First-principles data

PBE gives a sheet of GeSe an ionization potential of 4.53 eV.
PBE gives ScH2Cl [P6/mmm] a bulk modulus of 66 GPa.
PBEsol gives NiFeSi4 [R-3m] a density of 4.936 g/cm³, a mean distance to the nearest neighbour of 2.295 Å, a lattice constant a of 3.771 Å, a lattice constant c of 18.59 Å and a mean distance from the Fe site to its 8 nearest neighbours of 2.295 Å.
PBEsol predicts that ordered Ga0.75Al0.25As [R3m] (+1.5% uniaxial strain along [1-100]) has an electron effective mass of 0.04 m_e.
PBEsol gives SiO2 [I41/amd] (+3% biaxial strain in the (100) plane) a lowest optical phonon at the zone centre (negative if imaginary) of 306.9 cm⁻¹ and a mean electronic relative permittivity of 3.307. As measured, unstrained SiO2 (amorphous) has an electronic permittivity of 2.25.
r2SCAN+D3(BJ) gives ZnSiN2 [P-6m2] a density of states within about 0.2 eV of the Fermi level of 0.254 states/eV per atom and a mean Fermi velocity of 5.217 10⁵ m/s.
PBE gives ordered Sn0.5Ge0.25Si0.25O2 [Cmm2] a lattice constant a of 6.486 Å, a lattice constant b of 6.502 Å, a lattice constant c of 6.068 Å, a density of 6.050 g/cm³, a mean distance to the nearest neighbour of 1.891 Å and a shortest distance from O to its first shell of neighbours of 1.813 Å.
HSE06@PBE predicts that InGa3O6 [R3] (+2.4% uniaxial strain along [0001]) has a calculated smallest direct gap of 3.381 eV. When In0.5Ga1.5O3 (alloy, monoclinic beta-Ga2O3 type (dominant), C2/m) is measured, the band gap is 4.55 eV (film).
WC predicts that CuCsBr3 [P63/mmc] (remark: doubtful: it includes the strain energy of another functional's geometry) has a formation energy of -1.03 eV/atom.
HSE06 predicts that 2H-WSe2 has a calculated smallest direct gap of 1.872 eV. Measurements on it find a smallest direct gap of 1.62 eV (spectroscopic ellipsometry).
PBE gives ZrGeO4 [I-4m2] (at 8 GPa) an electron effective mass of 0.62 m_e.
r2SCAN gives a 2D form of BiAs3Se3Te3 (remark: doubtful) an electron affinity of 4.67 eV.